compound & space group & system & method & remark & result & observed \\
\hline
PbSnSSe & Pm, monoclinic & 2D sheet, 1-layer-thick film & r2SCAN & - & calculated band gap 1.14 eV & - \\
MgZrPd$_2$ & - & (110)-cut slab, roughly 9 Å in thickness, outermost Mg sites occupied by Zn & LDA & - & work function 4.14 eV & - \\
BaRhPdSb$_2$ & P4/nmm, tetragonal & - & optB86b-vdW & doubtful: it includes the strain energy of another functional's geometry & formation energy -0.77 eV/atom & - \\
SrRhGa$_3$ & I4mm, tetragonal & (100) face, 6.5-Å-thick slab & WC & - & work function 3.62 eV & - \\
Ca3PtZn8 & R-3m & Ag substituting for Zn (6-fold site), 1 in 32 & r2SCAN & - & density of states within about 0.4 eV of the Fermi level 0.410 states/eV per atom & - \\
scandium(III) telluride & C2/m, monoclinic & - & PBEsol & without LO-TO splitting & highest zone-center phonon 257 cm-1 & - \\
Sn$_4$PtS$_8$Se$_2$ & P3m1, trigonal & antimony atom occupying a tin lattice site (site 2 of 4), x_Sb = 8.33% & LDA & doubtful & net spin moment of the cell 0.011 μB; largest spin moment on one atom 0.002 μB & - \\
PbSn$_4$Te$_5$ & C2/m, monoclinic & - & rev-vdW-DF2 & - & calculated gap between filled and empty levels 0.036 eV & - \\
Ga$_5$Al$_3$N$_6$As$_2$ & P3m1, trigonal & neutral arsenic vacancy defect (next to 4 Ga), 48-atom host supercell & r2SCAN & - & mean outward shift of the defect site's first shell of neighbours -0.397 Å; largest shift of a host atom 0.433 Å & - \\
GaAlBAs$_3$ & Pm, monoclinic & - & HSE06 & - & mean distance from Ga to its 4 nearest neighbours 2.404 Å & - \\
NbMoO$_4$ & I$\bar{4}$m2, tetragonal & (100) face, 7.9-Å-thick slab & PBEsol & - & density of states within about 0.2 eV of the Fermi level 0.225 states/eV per atom & - \\
MgZr$_2$Pt & P4mm, tetragonal & (110) face, 11.7-Å-thick slab & mBEEF & doubtful: it includes the strain energy of another functional's geometry & surface energy 1.48 J/m2 & - \\
La$_4$Hf$_3$O$_{12}$ & R$\bar{3}$, rhombohedral & - & HSE06 & - & calculated band gap 5.98 eV & - \\
americium oxychloride & P4/nmm, tetragonal & (101) face, 10.2-Å-thick slab & PBEsol & - & magnetic moment 2.00 μB/atom & - \\
InGa$_4$Al$_3$N$_8$ & Cm, monoclinic & boron atom occupying an aluminum lattice site (site 3 of 3), 1 of 9 replaced & r2SCAN & - & calculated widest gap near the Fermi level 2.332 eV; calculated gap between filled and empty levels 2.332 eV & - \\
VSnS$_4$ & P2/c, monoclinic & 2D sheet, 1-layer-thick film & rVV10 & - & formation energy -0.57 eV/atom & - \\
TaNb2Mo3 & P4/mmm & V substituting for Nb, 1 in 8 & HSE06 & - & density of states within about 0.4 eV of the Fermi level 0.637 states/eV per atom & - \\
ferroelectric LiTaO3 & R3c & Zn substituting for Ta, 1 in 8 & PBEsol+U & - & net spin moment of the cell 3 μB; largest spin moment on one atom 0.626 μB & - \\
Li$_4$Ba$_2$Cd$_4$Si$_3$Ge & Cm, monoclinic & - & PET-OMat-S (machine-learned potential) & - & formation energy -0.33 eV/atom & - \\
SrPdAgSi$_2$ & I$\bar{4}$m2, tetragonal & lanthanum atom occupying a strontium lattice site, 1 of 5 replaced & MGGAC & - & density of states within about 0.4 eV of the Fermi level 0.389 states/eV per atom & - \\
Ru$_2$BC$_3$ & Fmm2, orthorhombic & - & r2SCAN & - & volume 9.0 Å³/atom & - \\
V$_2$CS & R$\bar{3}$m, rhombohedral & - & PBEsol & - & volume 11.1 Å³/atom & - \\
Au$_2$Zn$_2$Al & Cmc2$_1$, orthorhombic & - & r2SCAN & - & elastic Debye temperature 223.8 K & - \\
IrAl$_3$ & P4$_2$/mnm, tetragonal & (100) face, 6.5-Å-thick slab & HSE06 & - & density of states within about 0.2 eV of the Fermi level 0.307 states/eV per atom & - \\
PdNiAuIn & Pmmm, orthorhombic & neutral gold vacancy defect, 32-atom host supercell & r2SCAN & - & mean outward shift of the defect site's first shell of neighbours -0.049 Å; largest shift of a host atom 0.155 Å & - \\
Pt3S4Te2 & C2/m & neutral S vacancy, 27-atom cell & r2SCAN+D3(BJ) & - & mean outward shift of the defect site's first shell of neighbours -0.029 Å; largest shift of a host atom 0.885 Å & - \\
VCo & Pm$\bar{3}$m, cubic & - & HSEsol & - & calculated band gap 0.00 eV & - \\
ZrTiO4 & P21 & (001) surface, 10.2 Å film & HSE06 & - & calculated smallest direct gap 3.600 eV & bulk ZrTiO4 (alloy, Pbcn): band gap = 3.65 eV (diffuse reflectance at room temperature) \\
MgZnSe2 & P3m1 & neutral Zn vacancy (site 3 of 3), 36-atom cell, from the pure elements & MACE-MPA-0+D3(BJ) (machine-learned potential) & - & formation energy 3.31 eV & - \\
U$_4$Co$_3$PtSn$_2$ & Amm2, orthorhombic & - & PBEsol & - & formation energy -0.22 eV/atom & - \\
MgYPd$_4$Sn$_2$ & R$\bar{3}$m, rhombohedral & (10$\bar{1}$0) face, 4.0-Å-thick slab & r2SCAN & - & surface energy 1.18 J/m2 & - \\
LiNbO3-type zinc metagermanate & R3c, rhombohedral & - & SevenNet-l3i5+D3(BJ) (machine-learned potential) & - & formation energy -1.56 eV/atom & - \\